{"compound": "rhombohedral Ga3NO3", "space_group": "R-3m", "system": "+2% [11-20] uniaxial strain, lateral dimensions fixed", "method": "GGA-PBE", "strain energy [meV per atom]": 3.990, "uniaxial stress (tension positive) [GPa]": 6.207}
{"compound": "hexagonal MoP", "space_group": "P-6m2", "method": "GGA-PBEsol", "remark": "without LO-TO splitting", "top zone-centre optical mode [1/cm]": 413, "experiment": "highest zone-centre phonon = 409 cm⁻¹ (single crystal, Raman at room temperature)"}
{"compound": "zinc-blende HgSe", "space_group": "F-43m", "method": "r2SCANh", "calculated electronic band gap [eV]": 0.0, "experiment": "band gap = 0.0 eV (zero-gap material)"}
{"compound": "tetragonal RuMo2", "space_group": "I4/mmm", "method": "LAK", "near-Fermi-level density of states (DOS, window half-width ≈ 0.2 eV) [states/eV per atom]": 0.696, "average electron speed at the Fermi level [10⁵ m/s]": 6.586}
{"compound": "hexagonal InB5N6", "space_group": "P-62m", "system": "at 6 gigapascals", "method": "r2SCAN+D3(BJ)", "effective mass of electrons [m₀]": 0.31}
{"compound": "2H-NbTe2", "space_group": "P63/mmc", "method": "r2SCAN+D3(BJ)", "elastic stiffness c33 [GPa]": 51.55, "elastic stiffness c44 [GPa]": 9.77, "Poisson's ratio (Hill)": 0.264}
{"compound": "hexagonal Mg2ZnO3", "space_group": "P-6m2", "system": "uniaxial strain ∥ [1-100]: -1.2%", "method": "GGA-PBE", "mean ε_trans [%]": 0.454}
{"compound": "trigonal BaSb2O6", "space_group": "P-31m", "method": "GGA-PBEsol", "static dielectric constant": 10}
{"compound": "trigonal Ga4Te2SeS", "space_group": "P3m1", "method": "PBE+D3(BJ)", "atomic volume [Å3/atom]": 26}
{"compound": "rhombohedral graphite (C)", "space_group": "R-3m", "system": "initialized in the C2/m phase", "method": "rev-vdW-DF2", "remark": "doubtful: the gap is so narrow that the bands may be crossed or inverted", "calculated electronic band gap [eV]": 0.0, "experiment": "C (diamond): band gap = 5.47 eV (near room temperature)"}
{"compound": "trigonal ScBN2", "space_group": "P-3m1", "method": "r2SCAN+rVV10", "crystallographic density Dx [g/cc]": 3.516, "mean NN distance [Å]": 1.836, "length of lattice vector a [Å]": 2.931, "unit-cell edge length c [Å]": 10.63, "Sc-site bond length averaged over the 3 nearest neighbours [Å]": 1.916}
{"compound": "Ba3Sr2Mn5O15", "space_group": "P-3m1", "method": "PBE+U", "maximum atom-resolved spin moment [μ_B]": 3.100}
{"compound": "In3Se2S", "space_group": "Cm", "system": "+1% biaxial strain in the (100) plane", "method": "PBE+D3(BJ)", "atomic volume [Å3/atom]": 29}
{"compound": "monoclinic Au4Pb2P3Sb", "space_group": "Cm", "system": "uniaxial strain ∥ [100]: -1%", "method": "GGA-PBE", "near-Fermi-level density of states (DOS, window half-width ≈ 0.2 eV) [states/eV per atom]": 0.342}
{"compound": "orthorhombic Ba2ZrTiO6", "space_group": "Pmm2", "method": "GGA-PBE", "length of lattice vector a [Å]": 4.148, "cell length b [Å]": 8.197, "unit-cell edge length c [Å]": 4.229, "crystallographic density Dx [g/cc]": 5.888, "mean NN distance [Å]": 2.158, "smallest first-neighbour distance of oxygen [Å]": 1.815}
{"compound": "rhombohedral TaTi2N3", "space_group": "R32", "method": "r²SCAN", "near-Fermi-level density of states (DOS, window half-width ≈ 0.2 eV) [states/eV per atom]": 0.749}
{"compound": "rhombohedral La2PbSnO6", "space_group": "R-3", "method": "LDA", "directionally averaged hole effective mass (harmonic mean) [m₀]": 1.732, "GH [GPa]": 41.84, "isotropic Young's modulus in the Voigt–Reuss–Hill (VRH) scheme [GPa]": 110.1, "elastic stiffness c11 [GPa]": 217.3, "elastic stiffness c12 [GPa]": 113.6}
{"compound": "tetragonal NbCo2Pt", "space_group": "P4/mmm", "method": "LDA", "near-Fermi-level density of states (DOS, window half-width ≈ 0.2 eV) [states/eV per atom]": 0.698, "average electron speed at the Fermi level [10⁵ m/s]": 2.724, "spin polarisation of the electronic states near the Fermi level [%]": -15.04, "maximum atom-resolved spin moment [μ_B]": 0.343}
{"compound": "orthorhombic GaAlAs2", "space_group": "Pmn21", "method": "GFN1-xTB (tight binding)", "atomic volume [Å3/atom]": 23}
{"compound": "Al4P3As", "space_group": "Amm2", "system": "-1% biaxial strain in the (001) plane", "method": "GGA-PBE", "lowest zone-center optical phonon frequency (negative if imaginary) [1/cm]": 83.66, "mean electronic dielectric constant ε∞": 8.441, "polarization-averaged long-wavelength refractive index": 2.905}
{"compound": "trigonal HgCd3S3Se", "space_group": "P3m1", "system": "lattice parameters set to HgZn3S3Se values", "method": "GGA-PBEsol", "mean NN distance [Å]": 2.389, "Cd-site bond length averaged over the 4 nearest neighbours [Å]": 2.408}
{"compound": "monoclinic Sr2TiSnO6", "space_group": "C2/m", "method": "MACE-MPA-0 (machine-learned potential)", "formation energy from the elements [eV per atom]": -2.8}
{"compound": "AlN", "system": "+2% [11-20] uniaxial strain, lateral dimensions fixed", "method": "GGA-PBE", "remark": "without LO-TO splitting", "top zone-centre optical mode [1/cm]": 695, "experiment": "AlN (F-43m): highest zone-centre phonon = 646 cm⁻¹ (film, infrared spectroscopic ellipsometry)"}
{"compound": "trigonal Co2Ni2SiGe", "space_group": "P3m1", "method": "GGA-PBE", "near-Fermi-level density of states (DOS, window half-width ≈ 0.2 eV) [states/eV per atom]": 0.752, "spin polarisation of the electronic states near the Fermi level [%]": -6.96, "maximum atom-resolved spin moment [μ_B]": 0.101}
{"compound": "InCu2", "space_group": "P-3m1", "system": "on the lattice of AgCu2", "method": "r²SCAN", "near-Fermi-level density of states (DOS, window half-width ≈ 0.2 eV) [states/eV per atom]": 0.284}
{"compound": "cubic Sc3GaC", "space_group": "Pm-3m", "method": "GGA-PBEsol", "formation energy from the elements [eV per atom]": -0.7}
{"compound": "TaNb2Mn3B3", "space_group": "Pmma", "method": "GGA-PBE", "maximum atom-resolved spin moment [μ_B]": 0.050}
{"compound": "rhombohedral LiDy4FeCd2", "space_group": "R-3m", "method": "SevenNet-l3i5 (machine-learned potential)", "remark": "without LO-TO splitting", "top zone-centre optical mode [1/cm]": 265}
{"compound": "tetragonal La3In4Ge", "space_group": "I4/mcm", "system": "+1.5% biaxial (110) strain at constant perpendicular cell length", "method": "CHGNet 0.3.0 (machine-learned potential)", "strain energy [meV per atom]": 3.747, "mean in-plane stress (negative in compression) [GPa]": 1.343}
{"compound": "monoclinic FeZn13", "space_group": "C2/m", "system": "applied [100]–[010] shear of +3%", "method": "PW91", "near-Fermi-level density of states (DOS, window half-width ≈ 0.4 eV) [states/eV per atom]": 0.292, "strain energy [meV per atom]": 2.937, "stress in shear [GPa]": 2.233}
{"compound": "orthorhombic WMo3Te8", "space_group": "Pmm2", "method": "GGA-PBEsol", "remark": "doubtful: it includes the strain energy of another functional's geometry", "formation energy from the elements [eV per atom]": -0.2}
{"compound": "tetragonal Ca2PbSnO6", "space_group": "I4/m", "method": "GGA-PBEsol", "effective mass of electrons [m₀]": 0.24}